First-principles data

1. Fm3̄m Al(111)/P6₃/m Si₃N₄(0001) interface: r2SCAN+rVV10 minimum distance across the interface d_min 1.90 Å, potential step due to the interface dipole -0.619 eV
2. Fm3̄m KCl(100)/Fm3̄m ScN(100) interface: r2SCAN+rVV10 ideal work of separation 0.334 J m-2, minimum distance across the interface d_min 2.96 Å, potential step due to the interface dipole -1.04 eV
3. YNi₂Si₂ [No. 129]: r2SCAN V/N 15 Å^3/atom [measured: YNi2Si2 (I4/mmm): volume = 14.97 Å³/atom (diffraction)]
4. HfSi [Cmcm]: r2SCAN enthalpy of formation -0.9 eV atom⁻¹ [measured: HfSi (Pnma): formation enthalpy = -142.26 kJ/mol]
5. Pm-3m BaSnO3(110) on Pna21 BiInO3(010), fit 2: r2SCAN+rVV10 ideal work of separation 2.52 J m-2, minimum distance across the interface d_min 2.09 Å, potential step due to the interface dipole 0.0390 eV
6. R-3m PtCoO2(0001) on P-3m1 MgO2H2(0001), fit 2: r2SCAN+rVV10 minimum distance across the interface d_min 1.84 Å, potential step due to the interface dipole 3.38 eV
7. Pnma SrRuO₃(010) on top of Pnma SrZrO₃(010): r2SCAN+rVV10 with HSE06 band edges (remark: this method failed a lab check: a barrier's change between two metals on one substrate) electron Schottky barrier 2.46 eV, hole Schottky barrier 2.84 eV
8. monolayer SnSe on Mg(0001): r2SCAN+rVV10 with HSE06 band edges (remark: this method failed a lab check: a barrier's change between two contacts, against spectra) electron Schottky barrier 0.465 eV, hole Schottky barrier 1.08 eV
9. P4₂/mnm MgSb₂O₆(100)/P4₂/mnm SnO₂(100) interface: r2SCAN+rVV10 ideal work of separation 3.30 J m-2, minimum distance across the interface d_min 2.00 Å, potential step due to the interface dipole 0.00157 eV
10. P4/nmm PbClF(001)/F4̄3m CdTe(100) interface: r2SCAN+rVV10 ideal work of separation 0.223 J m-2, minimum distance across the interface d_min 3.02 Å, potential step due to the interface dipole -0.0739 eV
11. P63/mmc Ti2AlC(0001) on Fd-3m C(100), fit 2: r2SCAN+rVV10 minimum distance across the interface d_min 2.20 Å, potential step due to the interface dipole -0.398 eV
12. ZnIn2SnP4 [I-42m], (102) surface: r2SCAN surface energy per unit area 0.8 J m-2
13. TiWC2 [P63/mmc]: r2SCAN total magnetic moment per atom 0.0 μ_B/atom
14. TeO₃ [No. 155]: r2SCAN+rVV10 modulus of rigidity 118 GPa, Young modulus 279 GPa
15. In₀.₆₂₅Ga₀.₃₇₅As/In₀.₄₃₇₅Al₀.₃₁₂₅Ga₀.₂₅As₀.₃₁₂₅P₀.₆₈₇₅ heterojunction on a (001) InP substrate: HSE06 + SOC E_c(In₀.₄₃₇₅Al₀.₃₁₂₅Ga₀.₂₅As₀.₃₁₂₅P₀.₆₈₇₅) - E_c(In₀.₆₂₅Ga₀.₃₇₅As) 0.704 eV, E_v(In₀.₆₂₅Ga₀.₃₇₅As) - E_v(In₀.₄₃₇₅Al₀.₃₁₂₅Ga₀.₂₅As₀.₃₁₂₅P₀.₆₈₇₅) 0.321 eV, calculated E_g(In₀.₆₂₅Ga₀.₃₇₅As) 0.536 eV, calculated E_g(In₀.₄₃₇₅Al₀.₃₁₂₅Ga₀.₂₅As₀.₃₁₂₅P₀.₆₈₇₅) 1.56 eV
16. MoTe₂ monolayer contacted by Pb(100): r2SCAN+rVV10 with HSE06 band edges (remark: this method failed a lab check: a barrier's change between two contacts, against spectra) electron Schottky barrier 0.453 eV, hole Schottky barrier 0.922 eV
17. Pn-3m Cu2O(110) on Pm-3m BaSnO3(110): r2SCAN+rVV10 with HSE06 band edges E_v(Cu₂O) - E_v(BaSnO₃) 2.19 eV, E_c(Cu₂O) - E_c(BaSnO₃) 1.55 eV
18. P4₂/mnm SnO₂(100) deposited on P4₂/nmc HfO₂(001): r2SCAN+rVV10 with HSE06 band edges E_v(SnO₂) - E_v(HfO₂) 0.196 eV, E_c(SnO₂) - E_c(HfO₂) -3.26 eV
19. Fm3̄m KF(100)/Aem2 Bi₂TeO₅(100) interface: r2SCAN+rVV10 ideal work of separation 0.470 J m-2, minimum distance across the interface d_min 2.72 Å, potential step due to the interface dipole -0.779 eV
20. Pna2₁ BeSiN₂(010)/P3̄m1 BaMg₂Sb₂(101̄1) interface: r2SCAN+rVV10 ideal work of separation 1.06 J m-2, minimum distance across the interface d_min 2.11 Å, potential step due to the interface dipole 1.21 eV
21. W/GaP(110) interface: r2SCAN with HSE06 band edges (remark: this method failed a lab check: a barrier's change between two contacts on one III–V crystal; this method failed a lab check: a barrier's change between two nitrides or other such compounds on Si or Ge) electron Schottky barrier 1.10 eV, hole Schottky barrier 1.14 eV
22. F-43m ZnSe(110) on Fm-3m Rb2Se(110): r2SCAN+rVV10 ideal work of separation 0.590 J m-2, minimum distance across the interface d_min 2.39 Å, potential step due to the interface dipole 2.31 eV
23. Hf6NiAlSb [P-6], (12-31) surface, no spin: r2SCAN surface energy per unit area 2.0 J m-2
24. 4H SiC(112̄0)/Cmc2₁ Si₂N₂O(110) interface: r2SCAN+rVV10 ideal work of separation 3.49 J m-2, minimum distance across the interface d_min 1.77 Å, potential step due to the interface dipole 0.388 eV